Crystal  Symmetry  System  Theory  Remark  Volume [Å³ per atom]  expt.
Sc6Bi2SbS3  C2/m, monoclinic  -  DFT-PBEsol  -  20.9  -
TiPtAu7  Imm2, orthorhombic  -  r2SCAN+SOC  -  17.0  -
La4Ag2MgGa  R-3m, rhombohedral  -  PET-OMat-S (machine-learned potential)  -  28.7  -
C4H20B4I2N2O6  P-1  at 3 GPa  r2SCAN+D3(BJ)  -  8.8  -
GaAlSe3  Cmc21  -1.2% biaxial strain in the (010) plane  rev-vdW-DF2  -  22.8  -
IBrCl2  P-1, triclinic  -  rVV10  -  31.4  -
Mn4CoGe  Cmmm, orthorhombic  -  DFT-HSE06  doubtful  15.7  -
La2AsBi  P4/mmm  -  BLYP  -  35.3  -
Sn3Ge5S8  Cm  Cm order with 38% unlike pairs  DFT-PBEsol  -  20.8  -
Ho2CN2O2  P-3m1  at 5 GPa  DFT-PBEsol  -  13.1  -
LaIrNbO6  P-31c, trigonal  -  DFT-PBEsol  -  13.7  -
Sc2VAsO8  I-4, tetragonal  uniaxial strain ε = +1% along [001]  MACE-MPA-0 (machine-learned potential)  -  10.9  -
Ni5GaP  P4/mmm  -  r2SCAN+rVV10  -  11.1  -
BaSr3O3  Imm2, orthorhombic  -1% equibiaxial strain in (001)  DFT-r2SCAN  -  27.6  -
LaMnSbO6  P312  -  rVV10+U  -  13.7  -
MoPt2  Immm, orthorhombic  -  DFT-PBEsol  -  14.9  volume = 15.06 Å³/atom (diffraction)